Computed values

strontium hexafluorotitanate (SrTiF6) (Fm-3m)
functional: PBE0
theoretical energy band gap: 8.0 eV

AuZn (P213)
functional: GGA-PBE
volume per atom: 16 Å^3/atom
experimental value: AuZn (Pm-3m): volume = 15.58 Å³/atom (diffraction)

ScTi2NbZn2 (P4/mmm)
functional: GGA-PBE
magnetic moment: 0.0 μB/atom

K6AsI3 (P-31c)
functional: GGA-PBE
volume per atom: 56 Å^3/atom

CaPb2Br2F4 (P4mm)
functional: r2SCAN+rVV10
formation energy from the elements: -2.5 eV/atom

ZrGeBr6 (R-3)
functional: HSE06+D3
magnetic moment: 0.0 μB/atom

Ni2Os(CN)6 (P-31m)
functional: r²SCAN
formation energy from the elements: 0.2 eV/atom

spinel HgAl2S4
functional: HSE
theoretical direct gap Eg^dir: 2.37 eV

NH4SiBr3 (R3m)
functional: r2SCAN+D4
magnetic moment: 0.0 μB/atom

Mn5FeC3 (P21)
functional: r²SCAN
mass per unit volume: 6.57 g cm⁻³
energy relative to competing phases: 37 meV atom⁻¹
cohesive energy per atom: 4.88 eV/atom
electronic density of states at the Fermi level N(EF): 0.44 per eV per atom

Cu2BeSiS4 (I-42m)
functional: HSE
volume per atom: 17 Å^3/atom

Ba2PbTiO5 (P4mm)
functional: r2SCANh
magnetic moment: 0.0 μB/atom

FeBeSi (Fdd2)
functional: r²SCAN
bulk modulus B: 218 GPa

Rb2KCdF5 (P4/mmm)
functional: r²SCAN
formation energy from the elements: -2.8 eV/atom

Tl2Hg3Te4 (C2/c)
functional: r²SCAN
magnetic moment: 0.0 μB/atom

LiMgH4 (R-3m)
functional: r²SCAN
formation energy from the elements: 0.0 eV/atom

MgNiSi (Cmcm)
functional: derived from the RPA on formation and cohesion (on PBEsol's orbitals)
RPA formation energy per Mg atom: -1.15 eV

Tl2MgMnO6 (R-3)
functional: r²SCAN
magnetic moment: 0.0 μB/atom

Li4I3Br (I-42m)
functional: HSE
theoretical direct gap Eg^dir: 5.36 eV

Mg3As2Cl12 (P3)
functional: r2SCAN+rVV10
mass per unit volume: 2.45 g cm⁻³
energy relative to competing phases: 19 meV atom⁻¹
cohesive energy per atom: 3.19 eV/atom

ErZnF5 (Immm)
functional: GGA-PBEsol
remark: 4f moments left out
magnetic moment: 0.0 μB/atom

MgTiNi4 (F-43m)
functional: r²SCAN
formation energy from the elements: -0.3 eV/atom

lithium tetrahydridogallate (LiGaH4) (Cmcm)
functional: HSE
theoretical energy band gap: 5.7 eV

copper strontium tin selenide (SrCu2SnSe4) (Ama2)
functional: HSE
theoretical energy band gap: 1.5 eV